Computed values

At the HSE06 hybrid DFT level, rhombohedral La2AsTe in R-3m ((11-20) in-plane biaxial strain of -0.5%) shows a volume of 31.3 Å³ per atom. According to DFT-LDA, Ti3Co2Cu in P4/mmm has a net moment of 0.00 μB per atom. At the DFT (PBEsol) level, cubic ordered PtGe0.5Si0.5 in Fm-3m shows an elastic constant C44 of 17.85 GPa, a Poisson's ratio (Hill average) of 0.457, a longitudinal speed of sound in a polycrystal of 3.905 km/s, a transverse speed of sound in a polycrystal of 1.100 km/s and an elastic Debye temperature of 152.1 K. According to GLLB-SC, ZnGaAsS in R3m (+2.25% biaxial strain in the (0001) plane, other dimensions held) has a calculated smallest direct gap of 1.523 eV. According to MACE-MPA-0 (machine-learned potential), trigonal Cu2MgBaSi2 in P-3m1 has a lowest optical phonon at the zone centre (negative if imaginary) of 80.43 cm⁻¹. At the r2SCAN meta-GGA level, rhombohedral NiCdC2O6 in R-3 ((0001) in-plane biaxial strain of +2%) shows a volume of 10.3 Å³ per atom. According to DFT (PBEsol), monoclinic Ga2Li2S3Se in C2 (under +4.5% shear between [001] and [010]) (remark: without LO-TO splitting) has a top optical phonon of 379 cm⁻¹. At the r2SCAN meta-GGA level, tetragonal Zr2N in P42/mnm shows a volume of 16.1 Å³ per atom. At the PET-OMat-S (machine-learned potential) level, cubic ZnCa3 in Pm-3m shows a volume of 32.6 Å³ per atom. At the HSE06 hybrid DFT level, rhombohedral Al3Ga2P3As2 in R3m ((0001) in-plane biaxial strain of +1%) shows a calculated smallest direct gap of 2.132 eV. At the HSE06+BSE level, B3 BeSe ((110) in-plane biaxial strain of +1.6%) shows a refractive index at 589 nm with excitons of 2.637. At the r2SCAN+D4 level, trigonal CdCl2 in P-3m1 shows a volume of 24.9 Å³ per atom. Experiment gives CdCl2 (R-3m) a volume of 24.94 Å³/atom (diffraction). According to DFT (PBEsol), orthorhombic MgCd2SeTe2 in Imm2 has a mean electron mass of 0.09 electron masses. At the rVV10 level, S in P3221 (remark: doubtful: it relaxed to a cell whose proportions differ from the given one's by over 8%) shows a calculated smallest direct gap of 1.831 eV. According to HSE06+BSE, h-BN in P63/mmc has a binding energy of the lowest direct exciton of 0.802 eV, an energy of the lowest bright exciton of 5.215 eV and a refractive index at 589 nm with excitons of 2.178. In experiments on BN (P63/mmc), the exciton binding energy is 149 meV (hBN, single crystal, optical absorption and cathodoluminescence) and the refractive index is 1.952 (3-coordinated, at 589 nm, mean over crystal directions). At the DFT-LDA level, orthorhombic ordered HgS0.25Se0.75 in Pmmm (remark: doubtful) shows a density of states within about 0.2 eV of the Fermi level of 0.451 states/eV per atom. According to HSE06 hybrid DFT, MgZn2SeTeS in Cm has an elastic Debye temperature of 262.8 K. According to DFT (PBEsol), monoclinic BiLi2SbTe4 in P2/m (remark: doubtful) has a mean electronic relative permittivity of 18.75 and a long-wavelength refractive index (mean over directions) of 4.330. According to AM05, cubic Ni7Ir in Fm-3m has a density of states within about 0.2 eV of the Fermi level of 1.817 states/eV per atom, a spin polarisation near the Fermi level of -47.94 % and a largest spin moment on one atom of 0.774 μB. According to DFT (PBEsol), θ-Al2O3 (+0.8% strain applied along the [100] axis) has a lowest optical phonon at the zone centre (negative if imaginary) of 186.0 cm⁻¹, a mean lattice thermal conductivity at 300 K of 35.30 W/(m K) and a mean lattice thermal conductivity at 300 K with a single isotope of each element of 35.35 W/(m K). In experiments on unstrained Al2O3 (α, R-3c), the thermal conductivity is 35 W/(m K) (ceramic, 273 K). At the rev-vdW-DF2 level, monoclinic PtCu4 in C2/m shows a density of states within about 0.2 eV of the Fermi level of 0.328 states/eV per atom. At the DFT (PBEsol) level, orthorhombic PtRhLu in Imma shows a longitudinal speed of sound in a polycrystal of 4.394 km/s, a transverse speed of sound in a polycrystal of 2.274 km/s and an elastic Debye temperature of 293.4 K. According to r2SCAN meta-GGA, orthorhombic CaSO4 in Cmcm has a calculated band gap of 6.33 eV. According to r2SCAN meta-GGA, monoclinic AuKRbAs in P21/m ((010) in-plane biaxial strain of -1.5%) has a lattice constant a of 6.138 Å, a lattice constant b of 6.475 Å, a lattice constant c of 6.467 Å, a density of 5.346 g/cm³, a mean distance to the nearest neighbour of 2.946 Å and a shortest distance from Rb to its first shell of neighbours of 3.447 Å. At the DFT (PBEsol) level, tetragonal MoSc2O6 in I-42m shows a bulk modulus of 157 GPa. According to r2SCAN meta-GGA, tetragonal PtCaN in P42/mmc has a density of 8.196 g/cm³, a mean distance to the nearest neighbour of 2.123 Å, a lattice constant a of 3.781 Å, a lattice constant c of 7.062 Å and a mean distance from the Pt site to its 2 nearest neighbours of 1.891 Å. At the r2SCAN meta-GGA level, monoclinic GaAl2Zn6V3 in C2/m (at 4 GPa) shows a lattice constant a of 9.303 Å, a lattice constant b of 5.275 Å, a lattice constant c of 6.523 Å, a density of 6.940 g/cm³, a mean distance to the nearest neighbour of 2.631 Å and a shortest distance from Ga to its first shell of neighbours of 2.626 Å. At the M06-SX level, GaAl2N3 in P63mc shows a calculated smallest direct gap of 5.003 eV. Experiment gives GaAl2N3 (alloy, P63mc) a band gap of 4.87 eV (film, optical transmittance and reflectance). At the DFT-LDA level, Al4NP2Bi in P-4m2 (on the lattice of Al4NP2Sb) shows a density of states within about 0.2 eV of the Fermi level of 0.122 states/eV per atom. According to LAK, B2 NiMn in Pm-3m (+4.5% uniaxial strain along [001]) has a net moment of 2.42 μB per atom. According to SCAN, MgHfCu4 in F-43m has an energy of formation of -0.20 eV per atom. At the PET-OMat-S+D3(BJ) (machine-learned potential) level, orthorhombic ZnLi2SiS4 in Pmn21 shows a lowest optical phonon at the zone centre (negative if imaginary) of 69.33 cm⁻¹.